Simulation summary

Task: estimate the PBEsol result for Ca₃GeO₅ (P4̄3m).
Answer: volume 14.2 Å³/atom

Q: What does rVV10 give for lithium hexachlorohafnate (P3̄1m) (on the lattice of Li2HfBr6) (remark: without LO-TO splitting)?
A: The highest zone-center phonon is 304 cm-1.

Q: What does PBEsol give for SrIrFeGe₂ (F222) (remark: doubtful: it relaxed to a cell whose proportions differ from the given one's by over 8%)?
A: The magnetic moment is 0.12 μB/atom.

Q: What does MN12-SX give for CsRbAgSb (Ama2)?
A: The calculated smallest direct gap is 1.324 eV.

Q: What does HSE06 give for YTaN₂O (Pmc2₁)?
A: The calculated smallest direct gap is 3.047 eV and the hole mass (harmonic mean over directions) is 0.686 m_e.
Measurements on YTaN2O (alloy, Pnma) find a band gap of 2.1 eV (diffuse reflectance).

Task: estimate the B3LYP result for LuSe2 (C2/m).
Answer: calculated smallest direct gap 2.827 eV

Q: What does PBEsol give for Ba₂Sc₂P₂O (I4/mmm)?
A: The lowest optical phonon at the zone centre (negative if imaginary) is 59.29 cm⁻¹, the resistivity from phonons at 300 K (in the basal plane) is 53.22 μΩ cm, the resistivity from phonons at 300 K (along c) is 110.6 μΩ cm, the electron-phonon coupling constant λ is 0.281 and the electrons' mean free path at 300 K is 4.715 nm.

Q: What does PET-MAD-S 1.6 (machine-learned potential) give for Mg₃ZnS₃Te (R3m)?
A: The shear modulus (Hill average) is 22.41 GPa, the Young's modulus (Hill average) is 59.15 GPa, the elastic constant C11 is 90.52 GPa, the elastic constant C12 is 37.42 GPa, the elastic constant C13 is 34.72 GPa and the elastic constant C33 is 97.49 GPa.

Q: What does PBEsol give for LaNaOTe (P4/nmm) (on the lattice of LaNaOSe)?
A: The calculated smallest direct gap is 2.401 eV.

Q: What does N12 give for BaHBrCl (Pm)?
A: The mean electronic relative permittivity is 3.080 and the long-wavelength refractive index (mean over directions) is 1.755.

Q: What does PBEsol give for CaAu₂AlS₄ (I4̄2m) (remark: without LO-TO splitting)?
A: The highest zone-center phonon is 430 cm-1.

Task: estimate the HSE06 result for Sc₃RhGa₂ (P4/mmm).
Answer: calculated band gap 0.00 eV

Q: What does HSE06 give for Nb₂AlC (R3̄m)?
A: The volume is 14.7 Å³/atom.

Q: What does HSE06 give for ordered Si₀.₅Ge₀.₁₂₅Sn₀.₃₇₅ (R3m)?
A: The formation energy is 0.19 eV/atom.

Q: What does LDA give for AuAlI4 (I-4)?
A: The electron effective mass is 0.26 m_e.

Task: estimate the mBEEF result for Cu5Si (P-62m).
Answer: formation energy -0.04 eV/atom